Compound; Space group; Functional; V/N [Å^3/atom]; measured
beta-chromium heminitride; P3̄1m; LDA; 9.2; volume = 9.97 Å³/atom (diffraction)